PdTaVS6 (space group Cm); r2SCAN+rVV10; heat of formation -0.85 eV atom⁻¹
HfPdPb (space group P4mm); r2SCAN+rVV10; heat of formation -0.39 eV atom⁻¹
Cu4TiSe4 (space group P-43m); r2SCAN; heat of formation -0.58 eV atom⁻¹
YNb6Sn6 (space group P6/mmm); r2SCAN; heat of formation -0.36 eV atom⁻¹
NaBaBN2 (space group Cmcm); PBE; heat of formation -0.78 eV atom⁻¹
ReMn3Sb2 (space group P-4m2); r2SCAN; heat of formation -0.05 eV atom⁻¹
ReNi2Ir2 (space group C2/m); r2SCAN; heat of formation -0.08 eV atom⁻¹
Nb3V2Si3 (space group P63/mcm); r2SCAN; heat of formation -0.68 eV atom⁻¹
CdBr (space group P-3m1); r2SCAN+rVV10; heat of formation -0.71 eV atom⁻¹
TlSi3As3 (space group Pbam); r2SCAN+rVV10; heat of formation -0.10 eV atom⁻¹
Pd5CdSe (space group P4/mmm); r2SCAN; heat of formation -0.32 eV atom⁻¹
CaLa3Ru2 (space group P6/mmm); r2SCAN; heat of formation -0.12 eV atom⁻¹
BaRu3Si2 (space group P6/mmm); r2SCAN; heat of formation -0.43 eV atom⁻¹
Ra2Sc2O5 (space group Pbcm), no spin; r2SCAN; heat of formation -3.30 eV atom⁻¹
Mg2Zn11 (space group Pm-3); r2SCAN; heat of formation -0.08 eV atom⁻¹; vs experiment: formation enthalpy = -0.09286 eV/atom (298 K, acid solution calorimetry)
Be2AsI (space group I-42d); HSE06+D3; heat of formation -0.22 eV atom⁻¹
ThNi (space group Pnma); r2SCAN; heat of formation -0.39 eV atom⁻¹
SnAs2O7 (space group C2/c); r2SCAN+rVV10; heat of formation -1.48 eV atom⁻¹
Ba11Te9F4 (space group R-3m); r2SCAN+rVV10; heat of formation -2.53 eV atom⁻¹
BaRu2Ge2 (space group I4/mmm); PBE; heat of formation -0.44 eV atom⁻¹
NdRh2In7 (space group P4/mmm); r2SCAN; heat of formation -0.41 eV atom⁻¹
Ce2MoN3 (space group Immm); r2SCAN+rVV10; heat of formation -1.43 eV atom⁻¹
Cs2Ag2SnS4 (space group Pccm); r2SCAN; heat of formation -0.78 eV atom⁻¹
RbAlF4 (space group P4/mbm); r2SCAN; heat of formation -3.67 eV atom⁻¹